1. CsTlF3 (Fm-3m), +1.6% biaxial strain in the (110) plane: PBE volume 23.4 Å³/atom
2. monoclinic HfO2 (P21/c), -2% uniaxial strain along [010]: PBE volume 11.8 Å³/atom [observed: unstrained HfO2 (P21/c): volume 11.53 Å³/atom (diffraction)]
3. tetragonal FeGa2Te4 (P-42m), +1% biaxial strain parallel to (001): PBEsol (remark: not the ground state) volume 29.4 Å³/atom
4. hexagonal B2Co7Tb2Tm (P6_3/mmc): PBE volume 13.0 Å³/atom
5. hcp Zn (P63/mmc): r2SCAN volume 14.4 Å³/atom [observed: volume 15.21 Å³/atom (diffraction)]
6. rutile O2Sn, +1% biaxial strain parallel to (110): SevenNet-0 (machine-learned potential) volume 12.8 Å³/atom [observed: unstrained O2Sn (P42/mnm): volume 11.91 Å³/atom (diffraction)]
7. orthorhombic AsGaLuP (Pmm2), -1.6% biaxial strain parallel to (010): PBEsol volume 25.1 Å³/atom
8. monoclinic NbS7SeW3 (Pm), +1% biaxial strain parallel to (001): GFN1-xTB (tight binding) volume 17.3 Å³/atom
9. tetragonal GeHfO8Zr2 (I-4), +1% biaxial strain parallel to (001): MACE-MPA-0 (machine-learned potential) volume 11.4 Å³/atom
10. orthorhombic Cu5IrNbTi3 (Amm2), under 8 GPa pressure: MACE-MPA-0 (machine-learned potential) volume 13.8 Å³/atom
11. PbSb2Te4 (I-4m2), at 3 GPa: revPBE volume 34.0 Å³/atom
12. B27-BTi, -2% biaxial strain parallel to (001): PBEsol volume 10.1 Å³/atom [observed: unstrained BTi (Pnma): volume 10.67 Å³/atom (diffraction)]
13. orthorhombic O8TaV3 (Cmmm): SevenNet-l3i5 (machine-learned potential) volume 10.9 Å³/atom
14. orthorhombic CoCu3 (Cmmm): PET-OMat-S (machine-learned potential) volume 11.5 Å³/atom
15. trigonal ordered W0.5Mo0.5Te2 (P-3m1), -1.6% biaxial strain parallel to (0001): rev-vdW-DF2 volume 24.8 Å³/atom
16. trigonal Nb3S7SeW (P3m1), under 3 GPa pressure: GFN1-xTB (tight binding) volume 15.9 Å³/atom
17. monoclinic Ag2NiSn (Pm), +0.75% biaxial strain parallel to (001): PBEsol volume 16.4 Å³/atom
18. trigonal ordered Ga0.5Al0.5As0.5Sb0.5 (P3m1): PET-MAD-S 1.6 (machine-learned potential) volume 26.2 Å³/atom
19. hexagonal CNNbTa (P-6), +1.5% biaxial strain parallel to (11-20): PBE volume 12.1 Å³/atom
20. hexagonal C2SiTi3 (P6_3/mmc), +1.6% biaxial strain parallel to (0001): PBEsol volume 12.0 Å³/atom [observed: unstrained C2SiTi3 (P63/mmc): volume 12.06 Å³/atom (diffraction)]
21. orthorhombic BIn2Sb3 (Imm2), [001] axis strained uniaxially by +1.2%: PBEsol volume 28.2 Å³/atom
22. tetragonal In2N2Sr3Zr3 (P-4m2), +1.2% biaxial strain parallel to (001): PBEsol volume 22.2 Å³/atom
23. rhombohedral ordered Ge0.75Si0.25 (R3m), -2.25% biaxial strain parallel to (0001): GFN1-xTB (tight binding) volume 23.0 Å³/atom
24. VSi5C6 (P-4m2), +0.75% uniaxial strain along [001]: PBEsol volume 10.6 Å³/atom